According to r²SCAN, Cu3NiS8 in R-3 has a formation energy from the elements of -0.24 eV per atom. According to r²SCAN+rVV10, BaSrPd in R3 (spin-paired calculation) has an atomic volume of 37.5 A^3/atom. At the r²SCAN level, Ti2MoSn in Fm-3m shows an atomic volume of 17.0 A^3/atom. At the HSE level, LaIO4 in Pc shows a calculated electronic band gap of 3.17 eV. According to r²SCAN, Cs2Tl2V2O7 in P3m1 has a formation energy from the elements of -2.15 eV per atom. According to rev-vdW-DF2, Lu2O2ICl in P4mm has an atomic volume of 20.1 A^3/atom. At the r²SCAN level, MoRuGe in Pnma shows a formation energy from the elements of -0.08 eV per atom. At the r²SCAN level, HfTa8 in I4/mmm shows an atomic volume of 18.5 A^3/atom. According to r²SCAN, RbSn2(PO4)3 in R-3 has an orientationally averaged coefficient of linear thermal expansion αL at room temperature from fully quasiharmonic r²SCAN calculations of 7.1 ×10⁻⁶ K⁻¹, a proportion of the positive part of the thermal expansion coefficient α at room temperature cancelled by phonons with Grüneisen parameter γ < 0, from the r2SCAN functional of 7 %, a lowest principal thermal expansivity at room temperature from r²SCAN of 2.1 ×10⁻⁶ K⁻¹, a largest principal thermal expansion coefficient at room temperature calculated with r2SCAN of 9.5 ×10⁻⁶ K⁻¹ and a coefficient of linear thermal expansion α along the lowest-expansion axis (300 K, r²SCAN) of 2.1 ×10⁻⁶ K⁻¹. According to DD-r²SCANH with spin-orbit coupling, tetragonal LiYO2 in I41/amd has a calculated electronic band gap of 7.32 eV. According to a learned potential, which relaxed it where DFT didn't, NaBa2TcH6 in R3m has a volume after relaxation with a machine-learning potential only of 15.56 A^3/atom, a ML-potential formation energy at its own relaxed geometry of -0.309 eV per atom and an energy above hull after MLIP-only relaxation of 150 meV per atom. At the r²SCAN+rVV10 level, Sc2SbTe2 in R-3m shows a formation energy from the elements of -1.11 eV per atom. At the r²SCAN level, NaBaBN2 in P4/nmm shows a volumetric mass density of 3.77 g/cm3, an energy above the convex hull of competing phases of 10 meV per atom and an E_coh per atom of 4.79 eV per atom. At the HSE level, LiH2PO4 in Pna21 shows a calculated minimum vertical gap between the valence and conduction bands of 7.55 eV. At the r²SCAN level, CaNi2GeP in I4mm shows a highest zone-centre vibrational wavenumber excluding the longitudinal-optical (LO) shift of 326 cm-1, a min. optical phonon freq. of 106 cm-1 and a vibrational frequency of calcium moving in phase with its own copies of 187 cm-1. Experimentally, PdCl2 (Pnnm) has a volume of 23.33 Å³/atom (diffraction). At the HSE06+D3 level, gamma-palladium(II) chloride shows an atomic volume of 21.5 A^3/atom.